Computed values

Formula; Symmetry; Case; experiment; Theory; Remark; Result
trigonal Ga3NPAs; #156; -; -; PBEsol; -; DOS near E_F (about ±0.2 eV) 0.092 states/eV per atom
monoclinic ordered Cd0.25Zn0.75Se0.5Te0.5; #6; -; -; r²SCAN; -; atomic volume 26.9 Å^3/atom
trigonal SnNCl; #156; -3% uniaxial strain parallel to [1-100]; -; GW (G0W0 from PBE); -; calculated smallest direct gap 1.848 eV
TiNbMo2; Imm2; -; -; PBEsol; -; atomic volume 15.9 Å^3/atom
Rb2AuCuO2; C2/m; -; -; PBEsol; doubtful; "⟨ε_∞⟩ 4.166; n_avg (long-wavelength limit, mean over directions) 2.041"
zinc-blende gallium(III) arsenide; #216; -; highest zone-centre phonon = 269.1 cm⁻¹ (polycrystal, 295 K, micro-Raman); PBEsol; without LO-TO splitting; maximum zone-center phonon frequency (no LO-TO splitting) 268 1/cm
orthorhombic Tm4Ho8Ni5Sb; #71; -; -; PBE; -; "unit-cell parameter a 9.271 angstrom; b-axis length 9.485 angstrom; unit cell dimension c 9.800 angstrom"
Mg2CdZn5O8; Cm; +0.5% biaxial strain in the (001) plane; -; PBEsol; -; "directional harmonic mean hole mass ⟨1/m_h*⟩⁻¹ 0.665 m0; E_strain 0.251 meV per atom; avg. in-plane stress (+ = tension) 0.769 GPa"
monoclinic ordered MoS0.25Te1.75; #6; -; -; rev-vdW-DF2; -; calculated smallest direct gap 0.736 eV
cubic Be2NiCo; #225; -; -; PBEsol; without LO-TO splitting; maximum zone-center phonon frequency (no LO-TO splitting) 528 1/cm
orthorhombic Au3Bi; #59; -; -; PET-MAD-S 1.6 (machine-learned potential); doubtful: it relaxed to a cell whose proportions differ from the given one's by over 8%; atomic volume 21.1 Å^3/atom
Sb2Te3; -; sheet; -; HSE06; -; ionization energy 5.15 eV
PbMnI4; R-3m; +1% biaxial strain in the (0001) plane; -; PBE+D3(BJ); -; net magnetization 0.83 μ_B/atom
orthorhombic ScCdInO4; #74; +3% uniaxial strain parallel to [100]; -; LDA; -; calculated energy band gap 1.63 eV
2H-gallium(III) antimonide; -; pressure: 0.5 GPa; -; PBE; -; lowest zone-centre optic mode frequency (negative when imaginary) 38.03 1/cm
hexagonal Fe7Ni; #187; -3% uniaxial strain parallel to [0001]; -; LDA; -; "DOS near E_F (about ±0.2 eV) 1.189 states/eV per atom; spin polarization around the Fermi energy -3.19 %; highest spin magnetic moment among all atomic sites 1.137 μB"